Calculated properties

- CN2Zn (space group I-42d), P = 6 GPa: MACE-MPA-0 (machine-learned potential) (remark: without LO-TO splitting) highest zone-center phonon 2165 cm-1
- MoVIr2 (space group P4/mmm): SCAN formation energy -0.54 eV/atom
- P3SSc4 (space group Cmmm): MACE-MPA-0 (machine-learned potential) lowest optical phonon at the zone centre (negative if imaginary) 125.9 cm⁻¹
- V (space group Im-3m): revTPSS calculated band gap 0.00 eV [experiment: band gap 0 eV (a metal, no gap)]
- BiCu3S2Te2 (space group Cmm2): r²SCAN calculated band gap 0.00 eV
- AgCu2InS4 (space group I-42m), at the lattice parameters of AgCu2GaS4: PBEsol calculated band gap 0.00 eV
- Al2AsInP2 (space group P3m1): PBEsol formation energy -0.40 eV/atom
- PtTe (space group R3m): HSE06 lowest optical phonon at the zone centre (negative if imaginary) 78.08 cm⁻¹
- BCd2Cl2CsO3 (space group R32): r2SCAN+D3(BJ) formation energy -1.88 eV/atom
- PdPtAuCu2 (space group Cm): rev-vdW-DF2 density of states within about 0.4 eV of the Fermi level 0.622 states/eV per atom, energy of mixing from Pd2AuCu2 and Pt2AuCu2 in the C2/m structure -0.272 meV/atom
- BrS (space group Aea2), P = 4 GPa: HSE06+D3 longest distance from Br to its first shell of neighbours 2.231 Å, change in volume -28.05 %
- Pd (space group Fm-3m), (111) biaxial strain, ε = -1.5%: LDA density of states within about 0.2 eV of the Fermi level 2.183 states/eV per atom, mean Fermi velocity 2.997 10⁵ m/s, Drude plasma energy (mean over directions) 7.519 eV, Drude plasma energy (in the basal plane) 7.756 eV, Drude plasma energy (along c) 7.022 eV, resistivity times mean free path, ρλ (mean over directions) 4.064 10⁻¹⁶ Ω m² [experiment: unstrained Pd (Fm-3m): plasma energy 5.5 eV, plasma energy 6.5 eV (crystalline, Drude fit), plasma energy 5.46 eV (Drude fit by eye to infrared optical constants)]